Task: estimate the GGA-PBEsol result for AlMoTi₄ (space group P4/mmm, no. 123).
Answer: calculated band gap 0.0 eV

Task: estimate the HSE result for Zn₂Pt₂AgLa (space group Cccm, no. 66).
Answer: calculated band gap 0.0 eV

Task: estimate the HSE06+D3(BJ) result for ZrTe2 (space group R-3m) (+2.4% uniaxial strain along [11-20], other dimensions held).
Answer: calculated band gap 0.0 eV

Q: What does HSE give for half-Heusler titanium cobalt antimonide (space group F4̄3m, no. 216) (-3% [110] uniaxial strain)?
A: The calculated band gap is 1.3 eV.

Task: estimate the GW (G₀W₀@r2SCAN) result for AlInO₂ (space group Cm, no. 8).
Answer: calculated band gap 1.5 eV

Task: estimate the WC result for chalcopyrite MgSiAs2 (space group I-42d) (+1.6% biaxial strain in the (100) plane).
Answer: calculated band gap 1.2 eV
In experiments on unstrained MgSiAs2 (I-42d), the optical gap is 1.83 eV (at an unstated temperature).

Q: What does HSE03 give for Cu₂Ti₃ (space group I4/mmm, no. 139) (8 GPa)?
A: The calculated band gap is 0.0 eV.

Task: estimate the HSE result for TlYGeI₆ (space group P312, no. 149).
Answer: calculated band gap 3.4 eV